Calculated properties

With PBE, we obtain for InGaO₃ (R3c) (+1.5% biaxial strain in the (11-20) plane) a lattice constant a of 5.375 Å, a lattice constant c of 14.26 Å, a density of 6.585 g/cm³, a mean distance to the nearest neighbour of 2.002 Å, a shortest distance from O to its first shell of neighbours of 1.957 Å and a longest distance from O to its first shell of neighbours of 2.285 Å. Calculations on BeZn3Te4 (Cm) (Cm order with 42% unlike pairs) with PBE yield a lattice constant a of 14.15 Å, a lattice constant b of 4.266 Å, a lattice constant c of 7.408 Å, a density of 5.394 g/cm³ and a mean distance to the nearest neighbour of 2.562 Å. Calculations on MgZn₂O₃ (P6₃mc) with PBE yield a lattice constant a of 3.292 Å, a lattice constant c of 15.71 Å, a density of 4.572 g/cm³ and a mean distance to the nearest neighbour of 1.997 Å. With PBEsol, we obtain for ScInGa₂O₆ (R3) a lattice constant a of 5.221 Å, a lattice constant c of 13.79 Å, a density of 6.051 g/cm³ and a mean distance to the nearest neighbour of 1.970 Å. With PBE+U, we obtain for Cs₄CuCrF₈ (I4/mcm) a lattice constant a of 6.298 Å and a lattice constant c of 29.02 Å. Calculations on CsLaMoO5 (P4/nmm) (at 9 GPa) with PBEsol yield a lattice constant a of 5.717 Å, a lattice constant c of 7.613 Å, a density of 5.976 g/cm³, a mean distance to the nearest neighbour of 2.036 Å, a shortest distance from Mo to its first shell of neighbours of 1.741 Å and a longest distance from Mo to its first shell of neighbours of 1.874 Å. Calculations on V4CP2 (P-62m) (-3% uniaxial strain along [11-20]) with PBE yield a lattice constant a of 9.525 Å, a lattice constant c of 3.188 Å, a density of 5.633 g/cm³, a mean distance to the nearest neighbour of 2.118 Å, a shortest distance from C to its first shell of neighbours of 1.985 Å and a longest distance from C to its first shell of neighbours of 2.100 Å. In experiments on unstrained V4CP2 (P-62m), a = 9.567, c = 3.166 Å (X-ray diffraction). With PBE, we obtain for GeSiO₄ (F4̄3m) a lattice constant a of 7.731 Å, a density of 2.368 g/cm³ and a mean distance to the nearest neighbour of 1.636 Å. With PBE+D3(BJ), we obtain for gray selenium (Se) (-3% uniaxial strain along [1-100]) a lattice constant a of 3.979 Å, a lattice constant c of 5.165 Å, a density of 5.449 g/cm³, a mean distance to the nearest neighbour of 2.447 Å, a shortest distance from Se to its first shell of neighbours of 2.447 Å and a longest distance from Se to its first shell of neighbours of 2.456 Å. Experimentally, unstrained Se (P3121) has a density of 4.82 g/cm³ (298 K). Experimentally, unstrained Se (hexagonal, P3121) has a = 4.36 Å (298 K). With PBE, we obtain for Al₃BN₄ (Cmc2₁) a lattice constant a of 6.030 Å, a lattice constant b of 10.42 Å, a lattice constant c of 4.763 Å, a density of 3.281 g/cm³ and a mean distance to the nearest neighbour of 1.740 Å. With PBEsol, we obtain for In2CS (R3m) (-2% biaxial strain in the (0001) plane) a lattice constant a of 3.719 Å, a lattice constant c of 20.04 Å, a density of 5.681 g/cm³, a mean distance to the nearest neighbour of 2.252 Å, a shortest distance from C to its first shell of neighbours of 2.144 Å and a longest distance from C to its first shell of neighbours of 2.193 Å. Calculations on PdAuSn₂ (P3̄m1) with PBE yield a lattice constant a of 4.239 Å, a lattice constant c of 5.678 Å, a density of 10.16 g/cm³, a mean distance to the nearest neighbour of 2.799 Å, a shortest distance from Pd to its first shell of neighbours of 2.786 Å and a longest distance from Pd to its first shell of neighbours of 2.839 Å. Calculations on GdNb₃O₉ (C2/m) with PBE+U yield a lattice constant a of 12.67 Å, a lattice constant b of 7.649 Å, a lattice constant c of 6.562 Å and a β of the conventional cell of 94.50 °. Calculations on MgZn₃O₄ (Amm2) with PBE yield a lattice constant a of 3.295 Å, a lattice constant b of 7.928 Å, a lattice constant c of 7.903 Å, a density of 4.576 g/cm³ and a mean distance to the nearest neighbour of 1.970 Å. Calculations on CaMnN₂ (P6₃/mmc) (no spin) with PBE yield a lattice constant a of 3.023 Å, a lattice constant c of 10.51 Å, a density of 4.911 g/cm³ and a mean distance to the nearest neighbour of 2.109 Å. With PBEsol, we obtain for TiNbSi₄ (F222) (-2.25% biaxial strain in the (001) plane) a lattice constant a of 4.670 Å, a lattice constant b of 8.059 Å, a lattice constant c of 8.657 Å, a density of 5.160 g/cm³, a mean distance to the nearest neighbour of 2.536 Å and a shortest distance from Ti to its first shell of neighbours of 2.559 Å. With PBEsol, we obtain for cubic CaTiO3 (Pm-3m) (at 3 GPa) a lattice constant a of 3.829 Å, a density of 4.021 g/cm³, a mean distance to the nearest neighbour of 2.073 Å, a shortest distance from Ti to its first shell of neighbours of 1.915 Å, a longest distance from Ti to its first shell of neighbours of 1.915 Å and a change in volume of -1.510 %. As measured, CaTiO3 (cubic perovskite, Pm-3m) at ambient pressure has a = 3.897 Å. As measured, CaTiO3 (monoclinic) at ambient pressure has a density of 4.02 g/cm³. With PBEsol, we obtain for NaMo6Se8 (R-3) (at 2 GPa) a lattice constant a of 9.338 Å, a lattice constant c of 11.65 Å, a density of 6.964 g/cm³, a mean distance to the nearest neighbour of 2.526 Å, a shortest distance from Mo to its first shell of neighbours of 2.499 Å and a longest distance from Mo to its first shell of neighbours of 2.756 Å. Experimentally, NaMo6Se8 (R-3) at ambient pressure has a = 9.572, c = 11.716 Å (300 K, diffraction). Calculations on Ge3SSeTe (Cm) (+0.8% uniaxial strain along [001]) with PBE yield a lattice constant a of 17.66 Å, a lattice constant b of 3.999 Å, a lattice constant c of 4.312 Å, a density of 5.035 g/cm³, a mean distance to the nearest neighbour of 2.614 Å and a shortest distance from S to its first shell of neighbours of 2.488 Å. Calculations on RuCo₄Si₁₀ (I4/mmm) with PBE yield a lattice constant a of 3.776 Å, a lattice constant c of 27.88 Å, a density of 5.159 g/cm³, a mean distance to the nearest neighbour of 2.325 Å, a shortest distance from Si to its first shell of neighbours of 2.309 Å and a longest distance from Si to its first shell of neighbours of 2.686 Å. Calculations on GeSc₄Te₇ (P3̄m1) (-0.8% biaxial strain in the (0001) plane) with rev-vdW-DF2 yield a lattice constant a of 4.095 Å, a lattice constant c of 23.85 Å, a density of 5.493 g/cm³, a mean distance to the nearest neighbour of 2.880 Å, a shortest distance from Te to its first shell of neighbours of 2.830 Å and a longest distance from Te to its first shell of neighbours of 3.043 Å. Calculations on WMoO₆ (P4mm) (-1% biaxial strain in the (001) plane) with PBEsol yield a lattice constant a of 5.231 Å, a lattice constant c of 4.031 Å, a density of 5.657 g/cm³, a mean distance to the nearest neighbour of 1.796 Å, a longest distance from Mo to its first shell of neighbours of 1.875 Å and a strain normal to the (001) plane of 1.115 %. Calculations on Ga₂Pb (Fd3̄m) with PBE yield a lattice constant a of 8.266 Å, a density of 8.154 g/cm³ and a mean distance to the nearest neighbour of 3.091 Å. Calculations on InAlN₂ (P3m1) (-1% biaxial strain in the (0001) plane) with PBE yield a lattice constant a of 3.314 Å, a lattice constant c of 16.51 Å, a density of 5.386 g/cm³, a mean distance to the nearest neighbour of 1.987 Å, a shortest distance from Al to its first shell of neighbours of 1.880 Å and a longest distance from Al to its first shell of neighbours of 1.993 Å. With PBE, we obtain for Mg₄MnPt (C222) a lattice constant a of 5.369 Å, a lattice constant b of 9.327 Å and a lattice constant c of 13.99 Å. With PBEsol, we obtain for HgZnS2 (P3m1) (+1% biaxial strain in the (11-20) plane) a lattice constant a of 3.967 Å, a lattice constant c of 6.644 Å, a density of 6.115 g/cm³, a mean distance to the nearest neighbour of 2.386 Å, a shortest distance from Zn to its first shell of neighbours of 2.321 Å and a longest distance from Zn to its first shell of neighbours of 2.397 Å. Calculations on CdHgSTe (R3m) (at 1.5 GPa) with PBEsol yield a lattice constant a of 4.322 Å, a lattice constant c of 21.28 Å, a density of 6.841 g/cm³, a mean distance to the nearest neighbour of 2.575 Å, a shortest distance from Hg to its first shell of neighbours of 2.592 Å and a longest distance from Hg to its first shell of neighbours of 2.783 Å. Calculations on Sc₂GaAlO₆ (P6̄m2) (-3% biaxial strain in the (0001) plane) with LDA yield a lattice constant a of 3.133 Å, a lattice constant c of 11.84 Å, a density of 4.662 g/cm³, a mean distance to the nearest neighbour of 1.910 Å, a shortest distance from Al to its first shell of neighbours of 1.809 Å and a longest distance from Al to its first shell of neighbours of 1.872 Å. With PBE, we obtain for IrPtGeSi (Pm) (+3.6% biaxial strain in the (001) plane) a lattice constant a of 5.726 Å, a lattice constant b of 3.765 Å, a lattice constant c of 6.007 Å, a density of 12.51 g/cm³, a mean distance to the nearest neighbour of 2.456 Å and a shortest distance from Si to its first shell of neighbours of 2.410 Å. With PBEsol, we obtain for tetragonal SrRuO₃ (I4/mcm) (-1.6% biaxial strain in the (001) plane) a lattice constant a of 5.395 Å, a lattice constant c of 8.024 Å, a density of 6.732 g/cm³, a mean distance to the nearest neighbour of 2.072 Å, a shortest distance from Sr to its first shell of neighbours of 2.508 Å and a longest distance from Sr to its first shell of neighbours of 3.059 Å. As measured, unstrained SrRuO3 (orthorhombic, Pnma) has a density of 6.484 g/cm³. With PBEsol, we obtain for Zr₃TiO₈ (Amm2) a lattice constant a of 3.541 Å, a lattice constant b of 7.062 Å, a lattice constant c of 10.35 Å, a density of 5.767 g/cm³ and a mean distance to the nearest neighbour of 2.008 Å. With PBEsol, we obtain for Hf₃VO₈ (C2/m) (+3% uniaxial strain along [010]) a lattice constant a of 9.360 Å, a lattice constant b of 6.465 Å, a lattice constant c of 4.709 Å, a density of 8.326 g/cm³, a mean distance to the nearest neighbour of 1.996 Å and a shortest distance from Hf to its first shell of neighbours of 2.040 Å.